DFT results

We ran LDA on Co2 Rb1 Se2 (I4/mmm) (on the lattice of CsCo2Se2) and found that its density of states within about 0.2 eV of the Fermi level is 0.903 states/eV per atom, its spin polarisation near the Fermi level is 31.91 %, its largest spin moment on one atom is 0.682 μB, its magnetocrystalline anisotropy (positive for an easy axis) is -0.200 meV/atom, its magnetocrystalline anisotropy per volume (positive for an easy axis) is -1.598 MJ/m³ and its orbital moment of the most magnetic element is 0.017 μB. Experiment gives unstrained Co2 Rb1 Se2 (I4/mmm) an ordered moment of 0.59 μB (single crystal, for Co, SQUID-VSM magnetisation).
When Sc2CoAlGe (C2/m) is calculated with LDA, the density of states within about 0.2 eV of the Fermi level is 0.729 states/eV per atom.
We ran AM05 on Pt2Ni3Pb4 (P3m1) and found that its density of states within about 0.2 eV of the Fermi level is 0.548 states/eV per atom.
When Ag1 Au1 Ga4 Pt2 (Pm) (+1% biaxial strain in the (010) plane) is calculated with r²SCAN, the density of states within about 0.2 eV of the Fermi level is 0.238 states/eV per atom, the energy relative to the unstrained cell is 1.359 meV/atom and the mean in-plane stress, positive in tension is 1.285 GPa.
We ran r²SCAN on Ir7Pt (Fmm2) (+1.5% uniaxial strain along [001]) and found that its density of states within about 0.2 eV of the Fermi level is 1.278 states/eV per atom, its energy relative to the unstrained cell is 4.591 meV/atom and its uniaxial stress, positive in tension is 6.528 GPa.
When Ca1 Cu1 (Pm-3m) (on the lattice of CaZn) is calculated with LDA, the density of states within about 0.2 eV of the Fermi level is 0.764 states/eV per atom and the mean Fermi velocity is 5.932 10⁵ m/s.
When Hf2 N4 Ti1 Zr1 (C2/m) is calculated with r²SCAN, the density of states within about 0.2 eV of the Fermi level is 0.356 states/eV per atom.
We ran r2SCAN+rVV10 on Mn1 Se4 Si1 (C2/m) and found that its density of states within about 0.2 eV of the Fermi level is 0.129 states/eV per atom, its spin polarisation near the Fermi level is 22.70 % and its largest spin moment on one atom is 3.251 μB.
When Al4 Pt1 Ru3 (R-3m) is calculated with GGA-PBEsol, the density of states within about 0.2 eV of the Fermi level is 0.409 states/eV per atom.
When C2 Ge1 Si7 (Cm) (on the lattice of SnSi7C2) is calculated with rVV10, the density of states within about 0.2 eV of the Fermi level is 0.026 states/eV per atom.
We ran r²SCAN on Ag3 Cu4 Sn3 (P3m1) (-1.5% biaxial strain in the (0001) plane) and found that its density of states within about 0.2 eV of the Fermi level is 0.347 states/eV per atom, its energy relative to the unstrained cell is 2.875 meV/atom and its mean in-plane stress, positive in tension is -1.597 GPa.
We ran HSE06 on Au1 In1 Ni1 Pd1 (Pmmm) and found that its density of states within about 0.2 eV of the Fermi level is 0.165 states/eV per atom.
When Co3 Mo2 Si4 (Imm2) (+2.4% biaxial strain in the (001) plane) is calculated with r²SCAN, the density of states within about 0.2 eV of the Fermi level is 0.728 states/eV per atom and the mean in-plane stress, positive in tension is 7.925 GPa.
We ran r²SCAN on Ba2 Ir1 O6 Pt1 (Fm-3m) and found that its density of states within about 0.2 eV of the Fermi level is 1.107 states/eV per atom.
We ran MVS on Cd2 Pt1 Sn1 (Cmc21) (+1% uniaxial strain along [001]) and found that its density of states within about 0.2 eV of the Fermi level is 0.322 states/eV per atom.
We ran r2SCAN+SOC on Sr4CaZn (P4/mmm) (-3.6% biaxial strain in the (001) plane) and found that its density of states within about 0.2 eV of the Fermi level is 1.132 states/eV per atom, its energy relative to the unstrained cell is 11.08 meV/atom and its mean in-plane stress, positive in tension is -1.179 GPa.
When Y3In3Si (Imm2) (on the lattice of La3In3Si) is calculated with mBEEF (remark: doubtful: the average over energy may be far from the value at the Fermi level itself, and can even change the other way), the density of states within about 0.2 eV of the Fermi level is 0.717 states/eV per atom.
When Co1 Ni1 Si1 (P63/mmc) is calculated with WC (remark: doubtful: the average over energy may be far from the value at the Fermi level itself, and can even change the other way), the density of states within about 0.2 eV of the Fermi level is 0.729 states/eV per atom.
We ran TM on Fe3 Ni4 Pt1 (C2/m) (-1.5% biaxial strain in the (010) plane) and found that its density of states within about 0.2 eV of the Fermi level is 0.636 states/eV per atom, its spin polarisation near the Fermi level is -50.48 % and its largest spin moment on one atom is 2.817 μB.
When Zr2MnHg (P4/mmm) (at 7.5 GPa) is calculated with PBEsol+SOC, the density of states within about 0.2 eV of the Fermi level is 0.816 states/eV per atom.
When Co1 Nb1 (R-3m) is calculated with MS-PBEl, the density of states within about 0.2 eV of the Fermi level is 0.860 states/eV per atom, the mean Fermi velocity is 4.429 10⁵ m/s, the spin polarisation near the Fermi level is -7.85 % and the largest spin moment on one atom is 1.598 μB.
When O5 Ru1 W1 (Amm2) (+1.5% biaxial strain in the (100) plane) is calculated with WC, the density of states within about 0.2 eV of the Fermi level is 0.241 states/eV per atom.
When Sr6AgIn (I4/mmm) (+0.75% uniaxial strain along [110]) is calculated with r²SCAN, the density of states within about 0.2 eV of the Fermi level is 0.958 states/eV per atom, the energy relative to the unstrained cell is 0.077 meV/atom and the uniaxial stress, positive in tension is 0.172 GPa.
We ran rev-vdW-DF2 on Ag3 V1 (Pm-3m) and found that its density of states within about 0.2 eV of the Fermi level is 0.707 states/eV per atom, its mean Fermi velocity is 3.549 10⁵ m/s, its spin polarisation near the Fermi level is 33.23 % and its largest spin moment on one atom is 2.620 μB.